Q: What does r²SCAN+U give for NiAg2CaF6 (space group #59)?
A: The magnetic moment at the Ni site is 1.75 Bohr magnetons.

Q: What does r2SCAN give for Pt2Pd3Co3 (space group #65)?
A: The magnetic moment at the Pt site is 0.41 Bohr magnetons.

Q: What does r²SCAN+U give for Mn3Ni2O8 (space group #12)?
A: The magnetic moment at the Ni site is -1.65 Bohr magnetons.

Task: estimate the r2SCAN result for NiMnSi (space group #189).
Answer: magnetic moment at the Mn site 3.30 Bohr magnetons and magnetic moment at the Ni site 0.13 Bohr magnetons
As measured, NiMnSi (Pnma) has an ordered moment of 2.7 μB (for Mn).

Task: estimate the r²SCAN+U result for CeU2O6 (space group Immm).
Answer: magnetic moment at the Ce site 0.43 Bohr magnetons and magnetic moment at the U site 1.56 Bohr magnetons

Task: estimate the r2SCAN result for RuMnLaSi2 (space group #119).
Answer: magnetic moment at the La site -0.07 Bohr magnetons, magnetic moment at the Mn site 3.12 Bohr magnetons, magnetic moment at the Ru site -0.13 Bohr magnetons and magnetic moment at the Si site -0.07 Bohr magnetons

Task: estimate the r2SCAN result for Co13Ni2 (space group P-1).
Answer: magnetic moment at the Ni site 0.74 Bohr magnetons

Task: estimate the r2SCAN result for ScAgIn (space group P-6m2).
Answer: magnetic moment at the Sc site 0.26 Bohr magnetons